Calculations on Ba₂TiSnO₆ (Fm3̄m) with HSEsol yield a cell volume per atom of 13 A^3/atom.
With r²SCAN+rVV10, we obtain for BaSi₃P₂S₄ (P2₁) a cell volume per atom of 23 A^3/atom.
With r²SCAN+U+rVV10, we obtain for VO(OH) (Pc) a cell volume per atom of 8 A^3/atom.
With r²SCAN+rVV10, we obtain for YbLu₂Te₄ (R3̄m) a cell volume per atom of 32 A^3/atom.
With r²SCAN+rVV10, we obtain for Rb5NaI4 (I4/m) a cell volume per atom of 52 A^3/atom.
With r²SCAN+rVV10, we obtain for Na₃B₃O₄(OH)₄ (Cc) a cell volume per atom of 9 A^3/atom. In the lab, it shows a volume of 9.50 Å³/atom (293 K, diffraction).
Calculations on KTcBr₅ (C2/m) with r²SCAN+rVV10 yield a cell volume per atom of 30 A^3/atom.
With r2SCAN, we obtain for BiIBr₃ (F222) a cell volume per atom of 45 A^3/atom.
With r²SCAN+U, we obtain for U₃O₈ (Ama2) a cell volume per atom of 15 A^3/atom. Experiment gives U3O8 (C222) a volume of 15.08 Å³/atom (diffraction).
With rev-vdW-DF2, we obtain for SnP₂Se₂S₄ (P1) a cell volume per atom of 24 A^3/atom.
Calculations on NaRaSeF (P4/nmm) with HSE06 yield a cell volume per atom of 26 A^3/atom.
With r2SCAN, we obtain for ThRu₄B₄ (P4₂/n) (nonmagnetic calculation) a cell volume per atom of 13 A^3/atom.